First-principles data

We ran r2SCAN on the titanium gallium hydride Ti6Ga2H (space group P-3m1, no. 164) and found that its ΔH_f is -0.39 eV per atom.

We ran r2SCAN on the lanthanum vanadium germanide LaVGe3 (space group P6_3/mmc, no. 194) and found that its ΔH_f is -0.64 eV per atom.

We ran r2SCAN on K2NiF4-type Ba2SnO4 and found that its ΔH_f is -2.61 eV per atom.

We ran r2SCAN on the Ta-Ga compound Ta2Ga (space group P4_2/mnm, no. 136) and found that its ΔH_f is -0.28 eV per atom.

When the Th-Tl compound Th2Tl (space group I4/mcm, no. 140) is calculated with r2SCAN, the ΔH_f is -0.17 eV per atom.

When V3SiC (space group Cmcm, no. 63) is calculated with r2SCAN, the ΔH_f is -0.63 eV per atom.

We ran r2SCAN on the aluminum nitride AlN and found that its ΔH_f is -1.63 eV per atom. In experiments on it, the formation enthalpy is -318 kJ/mol (hexagonal, 298 K).

When Fe3Si (space group Fm-3m) is calculated with r2SCAN, the ΔH_f is -0.20 eV per atom. Experiment gives it a formation enthalpy of -103 kJ/mol (at 298 K, by metal solution calorimetry).

When the titanium telluride Ti5Te8 (space group C2/m, no. 12) is calculated with r2SCAN, the ΔH_f is -0.86 eV per atom.

We ran r2SCAN on the Hf-Nb-Ag compound HfNbAg (space group P4/nmm, no. 129) and found that its ΔH_f is -0.08 eV per atom.

We ran r2SCAN on Ti6N (space group P-31m) and found that its ΔH_f is -0.60 eV per atom.

When CrGe2 (space group I4/mmm) (no spin) is calculated with r2SCAN, the ΔH_f is 0.21 eV per atom.

We ran r2SCAN on Sr2MgNi16 (space group R3m) and found that its ΔH_f is 0.00 eV per atom.

When La2Ga6Al (space group Amm2) is calculated with r2SCAN, the ΔH_f is -0.37 eV per atom.

We ran r²SCAN+rVV10 on stannite Cu2HgSiTe4 (space group I-42m) and found that its ΔH_f is -0.13 eV per atom.

When TiCrC2 (space group R-3m) (no spin) is calculated with r2SCAN, the ΔH_f is -0.36 eV per atom.

We ran r2SCAN on the Li-Sr-Sn compound Li2Sr2Sn3 (space group Cmcm, no. 63) and found that its ΔH_f is -0.61 eV per atom.

When Mn6GeSi (space group P-6m2, no. 187) is calculated with r2SCAN, the ΔH_f is -0.16 eV per atom.

We ran r2SCAN on tetragonal SiS2 and found that its ΔH_f is -0.74 eV per atom. In the lab, SiS2 (Ibam) shows a formation enthalpy of -0.8658 eV/atom (298 K).

We ran r2SCAN on La2Pd4Ge3As (space group P4mm, no. 99) and found that its ΔH_f is -0.93 eV per atom.

When the magnesium mercury selenide MgHgSe2 (space group I-42d, no. 122) is calculated with r2SCAN, the ΔH_f is -0.85 eV per atom.

When the Ca-La-Ga compound CaLaGa3 (space group Cmcm, no. 63) is calculated with r2SCAN, the ΔH_f is -0.71 eV per atom.

We ran r2SCAN on the titanium iron germanide TiFe6Ge6 (space group P6/mmm, no. 191) and found that its ΔH_f is -0.15 eV per atom.

We ran r2SCAN on TaAs (space group I41md) and found that its ΔH_f is -0.64 eV per atom.

We ran r²SCAN+rVV10 on chalcopyrite GaAlAs2 (space group I-42d, no. 122) and found that its ΔH_f is -0.52 eV per atom.

We ran r2SCAN on Zn3TeSe2 (space group Cc, no. 9) and found that its ΔH_f is -0.74 eV per atom.

When the V-Co-Ga compound VCo4Ga3 (space group I4/mmm, no. 139) is calculated with r2SCAN, the ΔH_f is -0.25 eV per atom.

When LaTc2Ge2 (space group C2/m) is calculated with r2SCAN, the ΔH_f is -0.57 eV per atom.

When Nb5Sn (space group C2/m) is calculated with r2SCAN, the ΔH_f is -0.08 eV per atom.

We ran r2SCAN on the Zr-Ir compound Zr5Ir3 (space group P6_3/mcm, no. 193) and found that its ΔH_f is -0.81 eV per atom.

When the protactinium vanadium sulfide Pa2VS6 (space group C2/m, no. 12) is calculated with r²SCAN+rVV10, the ΔH_f is -1.70 eV per atom.

When the Na-Ba-Hg compound NaBaHg6 (space group P-6m2, no. 187) is calculated with r2SCAN, the ΔH_f is -0.34 eV per atom.